Compound & Space group & Case & expt. & Method & Remark & Result \\
\hline
orthorhombic Nb1 Sn2 Ti1 & No. 25 & - & - & r²SCAN & - & density 7.79 g/cm³; signed distance to the hull of all other phases (positive above) 23 meV atom⁻¹; cohesive energy 4.66 eV/atom; DOS at E_F 0.34 per eV per atom \\
YMnInO5 & Cm & - & - & r2SCAN+U & - & magnetic moment 0.00 μ_B/atom \\
tetragonal Cu1 Ni1 Pd2 & No. 123 & double counting: fixed, bands: r2scan, kelvin: 600 & - & r2SCAN+DMFT at 600 K with a fixed double counting, paramagnetic & - & band gap of the paramagnetic state from DMFT 0.0 eV; largest long-lived local moment of the paramagnet along a single axis from dynamical mean-field theory 0.55 μB; largest instantaneous local magnetic moment along one axis from DMFT 1.04 μB \\
monoclinic Co2 Li3 N6 Y1 Zr2 & No. 8 & - & - & r²SCAN & - & density 5.27 g/cm³; signed distance to the hull of all other phases (positive above) 132 meV atom⁻¹; cohesive energy 5.19 eV/atom \\
monoclinic O6 Ru1 W1 & No. 3 & - & - & r2SCAN+rVV10 & - & calculated lowest direct bandgap 0.27 eV \\
ZnPdGa2Te5 & Pnc2 & - & - & r2SCAN+rVV10 & - & formation energy per atom -0.38 eV/atom \\
orthorhombic Mg1 N3 Re1 & No. 69 & - & - & r²SCAN & - & magnetic moment 0.00 μ_B/atom \\
trigonal As2 Ca1 La2 Te1 & No. 156 & - & - & r2SCAN+rVV10 & - & bulk elastic modulus 57 GPa \\
trigonal Al2 Hf1 Nd1 & No. 164 & - & - & r²SCAN & 4f moments left out; the magnetic order is undecided & highest magnetic moment on any atom 0.29 μB; saturation magnetization 0.02 T; abs(P(E_F)) 19 %; energy gain of the FM state over the most stable alternative spin configuration 0.0 meV per magnetic atom \\
monoclinic Cu6 Mn5 O4 Ti13 & No. 8 & - & - & r²SCAN & - & magnetic moment 0.07 μ_B/atom \\
hexagonal aluminium phosphate (AlPO4) & No. 180 & - & AlPO4 (P3121): volume = 12.86 Å³/atom (diffraction) & r²SCAN & - & volume per atom 14.2 Å³ per atom \\
trigonal Au2 Mo1 O6 Ru1 & No. 143 & - & - & r²SCAN & - & volume per atom 13.8 Å³ per atom \\
Y2Fe3Ir & R-3m & - & - & r²SCAN & - & formation energy per atom -0.33 eV/atom \\
monoclinic F4 Ga2 Te1 & No. 14 & - & - & r2SCAN+rVV10 & - & volume per atom 17.2 Å³ per atom \\
rhombohedral Al3 Co1 O6 & No. 155 & - & - & HSE & - & calculated bandgap 4.48 eV \\
monoclinic arsenic tritelluride (As2Te3) & No. 14 & spin-restricted & As2Te3 (C2/m): volume = 28.45 Å³/atom (diffraction) & r2SCAN+rVV10 & - & volume per atom 30.9 Å³ per atom \\
tetragonal Al1 N5 Ti3 & No. 141 & - & - & r²SCAN & - & density 4.34 g/cm³; signed distance to the hull of all other phases (positive above) 138 meV atom⁻¹; cohesive energy 6.17 eV/atom; DOS at E_F 0.13 per eV per atom \\
cubic In1 Si1 & No. 218 & - & - & r²SCAN & - & volume per atom 22.7 Å³ per atom \\
SrMo2O7 & Ama2 & - & - & r²SCAN & - & density 3.86 g/cm³; signed distance to the hull of all other phases (positive above) 63 meV atom⁻¹; cohesive energy 5.72 eV/atom \\
BaHfSeS2 & P212121 & - & - & r2SCAN+rVV10 & - & formation energy per atom -2.07 eV/atom \\
orthorhombic N4 Ti1 Zr2 & No. 62 & spin-restricted & - & r²SCAN & - & volume per atom 11.2 Å³ per atom \\
triclinic Au7 Pd4 Y1 & No. 2 & - & - & PBEsol+DMFT at 600 K with a fixed double counting, paramagnetic & - & band gap of the paramagnetic state from DMFT 0.0 eV; DMFT quasiparticle mass enhancement m*/m_b 1.01; DMFT Sommerfeld coefficient per mole of formula units 8.7 mJ/(mol K²); largest instantaneous local magnetic moment along one axis from DMFT 0.63 μB; largest long-lived local moment of the paramagnet along a single axis from dynamical mean-field theory 0.00 μB \\
ZnGaTe2I & Cm & - & - & r2SCAN+rVV10 & - & volume per atom 32.0 Å³ per atom \\
orthorhombic Al2 O6 Si1 Zn1 & No. 63 & - & - & r²SCAN & - & volume per atom 9.4 Å³ per atom \\